Computed values

Formula; Space group; System; Theory; Result; experiment
α-calcium fluoride; -; -; DFT-PBE; computed Eg (direct) 7.353 eV; smallest direct gap = 12.1 eV (far-UV reflectance)
rocksalt lithium chloride; -; -; DFT-r2SCAN; "lattice parameter a 5.087 angstrom; density ρ 2.139 g/cm^3; average nearest-neighbor distance ⟨dNN⟩ 2.543 angstrom; mean separation ⟨d⟩ between lithium and its 6 closest neighbors 2.543 angstrom"; a = 5.14 Å (298 K), density = 2.05 g/cm³ (initial density of shock specimen)
antifluorite rubidium sulfide; Fm-3m; +2.25% axial strain along [001] at fixed cross-section; HSE06@PBE; computed Eg (direct) 3.201 eV; -
zincblende gallium arsenide; F-43m; under biaxial strain of -1% in the (001) plane; Tersoff (force field); "strain energy 1.944 meV/atom; average in-plane normal stress (+ tensile, − compressive) -1.399 GPa"; -